Compound	Space group	System	Functional	Remark	Result	measured
LaAs2P	Pm, No. 6	-	PBEsol	-	calculated energy band gap 0.00 eV	-
ZrNbGe2Sb2	P4mm, No. 99	-3% biaxial strain in (001), no Poisson relaxation	MACE-MPA-0 (machine-learned potential)	-	strain energy 43.48 meV atom⁻¹; mean in-plane stress σ_∥ (positive = tensile) -12.56 GPa	-
CsCl-type RhGa	-	-	TM	-	volume 13.6 Å^3/atom	volume = 13.55 Å³/atom (diffraction)
Ag4Al3	Immm	-	BEEF-vdW	-	density of states within about 0.2 eV of the Fermi energy 0.275 states/eV per atom	-
VGeO4	I-4, No. 82	-3% uniaxial deformation along [001], cell otherwise fixed	HSE06	-	maximum local spin moment 0.797 μB	-
Ag10CoNi	I4/mmm	-	PET-OMat-S (machine-learned potential)	-	compression modulus 95 GPa	-
LiAg3I4	I-42m, No. 121	under biaxial strain of +1% in the (001) plane	PBEsol+D3	-	volume 32.7 Å^3/atom	-
ordered BeS0.5Se0.5	I-42d, No. 122	-	PBEsol	without LO-TO splitting	highest-frequency Γ mode without LO–TO splitting 636 1/cm	-
V2Ni2PtPd	Pmm2, No. 25	-	r2SCAN	-	density of states within about 0.4 eV of the Fermi energy 0.797 states/eV per atom; highest Gamma-point phonon wavenumber of the calculated cell 272.1 1/cm; mixing energy relative to V2Pt3Pd and V2Ni3Pd in the Pmm2 structure -11.84 meV atom⁻¹	-
Sc3HfTa2P6	C2/m, No. 12	-	PET-OMAD-S (machine-learned potential)	without LO-TO splitting	highest-frequency Γ mode without LO–TO splitting 394 1/cm	-
D022 NbAl3	I4/mmm, No. 139	-	MS-B86bl	-	volume 16.0 Å^3/atom	-
Ge4SnSi2C	Pm, No. 6	-	r²SCAN+SOC	-	volume 20.2 Å^3/atom	-
PtPdIn	C2/m, No. 12	-	optB88-vdW	doubtful: it includes the strain energy of another functional's geometry	ΔH_f -0.43 eV per atom	-
LaNiBi	F-43m, No. 216	-	AM05	doubtful	mean electronic dielectric constant ε_∞ 23.60; static refractive index n(0) averaged over directions 4.858	-
Lu2ZrN3	P-3m1	-	r2SCAN	-	density of states within about 0.2 eV of the Fermi energy 0.166 states/eV per atom; orientationally averaged unscreened plasma frequency 4.773 eV; Drude ħω_p (ab-plane component) 5.354 eV; unscreened plasma frequency along c 3.318 eV; bulk resistivity × MFP, directional mean 18.23 10⁻¹⁶ Ω m²; basal-plane ρλ 14.63 10⁻¹⁶ Ω m²	-
TaZrC	P31m, No. 157	at the lattice parameters of TaNbC	HSE06	-	density of states within about 0.2 eV of the Fermi energy 0.414 states/eV per atom	-